In experiments on unstrained In7Te10 (R32), the volume is 35.52 Å³/atom (diffraction). At the MACE-MPA-0 (machine-learned potential) level, In7Te10 in R32 (-0.75% biaxial strain in the (0001) plane) shows a volume of 39.0 A^3/atom.
At the MACE-MPA-0 (machine-learned potential) level, Ru4PtNi intermetallic in #8 (Cm order with 50% unlike pairs) shows a bulk modulus B of 306 GPa.
At the GGA-PBEsol level, Sb4Te4Se3S in P1 shows a unit cell dimension a of 7.282 Å, a lattice constant b of 7.589 Å, a cell length c of 7.820 Å, a crystal density of 6.068 g/cm^3, a mean nearest-neighbor separation of 2.647 Å and a minimum first-shell distance around Se of 2.588 Å.
At the PET-MAD-S 1.6 (machine-learned potential) level, BeHgGe2P4 in #40 shows a G_Hill of 44.57 GPa, a polycrystalline Young's modulus (Hill) of 111.7 GPa, a frequency of the highest optical mode at Γ in the computed cell of 576.4 cm^-1, an E − E(I-4 ordering) of 22.49 meV/atom, an isotropic Poisson ratio (VRH) of 0.253 and a polycrystalline longitudinal elastic wave velocity vl of 5.198 km s⁻¹.
According to GGA-PBEsol, MgVO3 in Cmcm (+0.8% biaxial strain in the (100) plane) has a maximum site-projected spin moment of 0.692 μB, an E_strained − E_unstrained of 1.363 meV/atom and an average of the two in-plane principal stresses (tension taken as positive) of 2.061 GPa.
According to MACE-MPA-0 (machine-learned potential), scandium titanium nitride (Sc2Ti3N4) in #164 (+1% biaxial strain in the (0001) plane) has a volume of 11.5 A^3/atom.
According to rev-vdW-DF2, vanadium diselenide (VSe2) in #186 (on the lattice of TaSe2) has a magnetic moment of 0.30 μB/atom.
At the r²SCAN level, Ca3Bi3As2PS3 in Cm shows a heat of formation of -1.07 eV atom⁻¹.
According to GGA-PBEsol, Cu7Au2 intermetallic in #162 has a crystal density of 12.04 g/cm^3, a mean nearest-neighbor separation of 2.534 Å, a unit cell dimension a of 4.600 Å, a cell length c of 6.313 Å and an average nearest-neighbor distance at the 12-coordinate Cu site of 2.621 Å.
At the HSE level, silver mercury tin selenide (Ag2HgSnSe4) in #31 (+1% uniaxial strain along [010]) shows a calculated band gap of 0.46 eV.
According to r²SCAN, cobalt nickel vanadium sulfide (Co4NiVS8) in #160 (+3% biaxial strain in the (0001) plane, other dimensions held) has a mean nearest-neighbor separation of 2.248 Å, a minimum first-shell distance around Ni of 2.167 Å and a maximum first-shell Ni–neighbour separation r_max of 2.199 Å.
At the HSE06@PBE level, PbCdSe2 in P3m1 shows a calculated minimum direct energy gap of 2.200 eV.